First-principles data

| compound | space group | case | method | remark | highest-frequency Γ mode without LO–TO splitting [cm^-1] | expt. |
|---|---|---|---|---|---|---|
| MgSrBaTe3 | Cmcm, No. 63 | - | PET-MAD-S 1.6 (machine-learned potential) | without LO-TO splitting | 271 | - |
| NbYN2 | R-3m, No. 166 | - | GGA-PBEsol | without LO-TO splitting | 540 | - |
| GeSe | I4/mmm, No. 139 | at 2 GPa | r2SCAN+rVV10 | without LO-TO splitting | 193 | GeSe (gamma, hexagonal layered, P63mc) at ambient pressure: highest zone-centre phonon 269 cm⁻¹ (Raman spectroscopy) |
| BiAgSCl2 | Cmcm, No. 63 | - | GGA-PBEsol | without LO-TO splitting | 325 | - |
| Hf4O2AsTe | P-6m2, No. 187 | - | GGA-PBEsol | without LO-TO splitting | 324 | - |
| Rb2AuBr3Cl | Amm2 | - | MACE-MPA-0 (machine-learned potential) | without LO-TO splitting | 201 | - |
| HfCa2OS3 | Immm, No. 71 | - | GGA-PBEsol | without LO-TO splitting | 542 | - |
| Zr2MoPd | P4/mmm | on the lattice of Ta2MoPd | r²SCAN | without LO-TO splitting | 272 | - |